Si₂GeO₆ in C2, (001) biaxial strain, ε = +2.4% by DFT (PBEsol) → volume 13.6 Å³/atom
Cd₂YNbO₆ in Cc by DFT (r2SCAN) → volume 14.8 Å³/atom
In₂BAlN₄ in Pm by DFT (PBEsol) → volume 11.6 Å³/atom
ordered Sc₀.₂₅Al₀.₇₅N in Pm3̄m, at p = 12 GPa by DFT (PBE) → volume 8.9 Å³/atom
Tl2InSbS4 in P-42m by DFT (LDA) → volume 25.9 Å³/atom
Co₂Ni₂BiAs₃ in Pmm2, at p = 20 GPa by DFT (PBEsol) → volume 13.3 Å³/atom
AsP₄TaO₁₀ in Pc by DFT (PBE) → volume 15.1 Å³/atom
Cd₃SeTe₂ in P3m1, ε_[0001] = -2.4%, uniaxial by DFT (LDA) → volume 30.8 Å³/atom
rock-salt SnS in Fm-3m by DFT (LDA) → volume 22.9 Å³/atom [observed: volume 24.39 Å³/atom (diffraction)]
aluminum antimonide in Cm, starting from the P1 structure by DFT (LDA) → volume 22.6 Å³/atom [observed: AlSb (F-43m): volume 28.86 Å³/atom (diffraction)]
NbMoAs₂ in Pmm2 by DFT (PBEsol) → volume 16.5 Å³/atom
Pd₂NiSn in Pmmn by DFT (PBE) → volume 15.5 Å³/atom
Na₂TlBC₂ in P6̄m2 by PET-MAD-S 1.6 (machine-learned potential) → volume 15.1 Å³/atom
HfMoTiN₃ in Imm2, (001) biaxial strain, ε = +3% by PET-MAD-S 1.6 (machine-learned potential) → volume 10.8 Å³/atom
Mg2TiGeO6 in R3, -2.4% biaxial strain in the (10-10) plane by DFT (PBE) → volume 10.0 Å³/atom
MnFe₄B₂P in I4/mcm, (100) biaxial strain, ε = -1.5% by CHGNet 0.3.0 (machine-learned potential) → volume 9.5 Å³/atom
NbRu₂Al in P4/mmm, ε_[100] = -1.2%, uniaxial by DFT (PBE) → volume 14.7 Å³/atom [observed: unstrained NbRu2Al (Fm-3m): volume 14.43 Å³/atom (diffraction)]
NiAs-type PtPb, (101̄0) biaxial strain, ε = +0.5% by DFT (PBEsol) → volume 21.9 Å³/atom [observed: unstrained PtPb (P63/mmc): volume 21.49 Å³/atom (diffraction)]
ScPb₂TaO₆ in Pmm2, Pmm2-ordered, unlike-pair fraction 67% by DFT (PBEsol) → volume 13.6 Å³/atom
GaB3N2As2 in R3m by PET-OMat-S (machine-learned potential) → volume 11.5 Å³/atom
GdBi in Fm-3m by DFT (PBEsol) → volume 31.2 Å³/atom
HfFe₃ in R3̄m by r²SCAN+rVV10 → volume 13.9 Å³/atom
Be₃CuO₄ in Amm2 by DFT (PBE) → volume 8.5 Å³/atom
LiOsGe₂O₆ in Fm3̄m by DFT (PBEsol) → volume 10.9 Å³/atom